Calculations on a neutral B interstitial in MoV3Se8 (space group Pm) (24-atom cell, from the pure elements) with LDA (remark: doubtful: it includes the strain energy of another functional's geometry) yield a formation energy E_f of 0.6 eV. Calculations on MgTi2Sn (space group P4/mmm) with PET-MAD-S 1.6 (machine-learned potential) yield a ΔEf of -0.2 eV atom⁻¹. Calculations on Au₂GaTe₃(010) (space group Cc) (19.7 Å thick) with HSE06 yield a theoretical band-gap energy of 0.0 eV. Calculations on Pb₂GeTe₂Se (space group C2/c) with LDA (remark: doubtful: it includes the strain energy of another functional's geometry) yield a ΔEf of -0.3 eV atom⁻¹. Calculations on an isolated sheet of NbTi₂SnS₈ (space group C2) (1 monolayer) with rev-vdW-DF2 yield an E_vac − EF of 5.9 eV. With PBEsol, we obtain for La₂YGa₆ (space group R3̄m) a longitudinal sound velocity vl (polycrystalline) of 4.812 km s⁻¹, a vt (polycrystal) of 2.930 km s⁻¹ and a Debye characteristic temperature from elastic data of 343.1 K. With HSE06, we obtain for perovskite calcium metaplumbate(001) (5.7 Å thick) a mean distance to the closest neighbouring atom of 2.120 angstrom, a film thickness t from the outermost nuclear positions of 4.559 angstrom and a separation of the closest pair of atoms of 2.021 angstrom. With r2SCAN, we obtain for K₄OBr₂(100) (space group I4/mmm) (12.8 Å thick) an ionization potential (IP) of 2.6 eV. With N12, we obtain for Mo substituting for Zr in Sc2ZrS3 (space group P63/mmc) (1 in 6) (remark: doubtful: it includes the strain energy of another functional's geometry) a substitution energy E_sub of 3.2 eV. With MEAM (force field), we obtain for MoPd₈(110) (space group I4/mmm) (5.8 Å thick) a specific surface energy of 1.7 J/m^2. With HSE06, we obtain for an Au-for-Pd substitution (10-fold site) in Ca₂Pd₆Sb (space group C2/m) (sublattice concentration 1/24) an electronic density of states near the Fermi level (within about 0.4 eV) of 0.375 states/eV per atom. Calculations on Ta4NbV2 (space group P21/m) with PBEsol yield a mean Nb–neighbor distance (8 nearest neighbors) of 2.778 angstrom and a mean V–neighbor distance (8 nearest neighbors) of 2.739 angstrom. Calculations on a Pb-for-vanadium substitution in calcium metavanadate (CaV₂O₆) (space group C2/m) (sublattice concentration 1/6) with PBEsol+U yield a total spin magnetic moment of the cell of 0.999 Bohr magnetons and a max. atomic spin moment ms of 0.658 Bohr magnetons. Calculations on Sb substituting for Te (site 2 of 2) in Ag2Ga2SeTe3 (space group C2) (1 in 12) with MACE-MPA-0 (machine-learned potential) yield a substitution energy E_sub of 0.8 eV. With r2SCAN, we obtain for a neutral Zr monovacancy in ZrCu₂Zn (space group Fm3̄m) (cell size N_atoms = 32) an electronic density of states near the Fermi level (within about 0.4 eV) of 0.479 states/eV per atom. Calculations on Hf3Ta4C7 (space group Cm) with r2SCAN+SOC yield an electronic density of states near the Fermi level (within about 0.4 eV) of 0.247 states/eV per atom. With HSE06, we obtain for a Bi-for-Ta substitution (site 2 of 2) in Ta₃W₄Mo (space group P4/mmm) (sublattice concentration 1/12) an electronic density of states near the Fermi level (within about 0.4 eV) of 0.477 states/eV per atom. With PBEsol, we obtain for a H-for-O substitution in rhombohedral potassium niobium oxide (space group R3m) (sublattice concentration 1/21) a substitution energy E_sub of 3.7 eV. With SG4, we obtain for a Ga-for-Ag substitution in chalcopyrite silver aluminum diselenide (space group I4̄2d) (sublattice concentration 1/8) a substitution energy E_sub of 0.9 eV. Calculations on radium telluride (RaTe) (space group Fm3̄m) with N12-SX yield a theoretical minimum direct band gap of 2.874 eV. With PBEsol, we obtain for a (10-10) film of CoPt (about 9 Å thick, with Ni for the outermost Pt) a theoretical band-gap energy of 0.0 eV. With PBEsol+D3(BJ), we obtain for an In-for-Zn substitution (site 1 of 2) in zinc telluride (ZnTe) (space group Pmmn) (sublattice concentration 1/12) (remark: doubtful: it includes the strain energy of another functional's geometry) a substitution energy E_sub of 1.0 eV. Calculations on a neutral Ge vacancy in CaCoNiGe2 (space group I-4m2) (25-atom cell, from the pure elements) with PBEsol yield a formation energy E_f of 2.9 eV. With HISS, we obtain for an isolated sheet of germanium(II) sulfide (GeS) (space group P6₃mc) (1 monolayer) (remark: doubtful) an E_vac − E_CBM of 3.9 eV. Experiment gives GeS (Pnma) an electron affinity of 4.11 eV (photoemission ionisation energy minus band gap).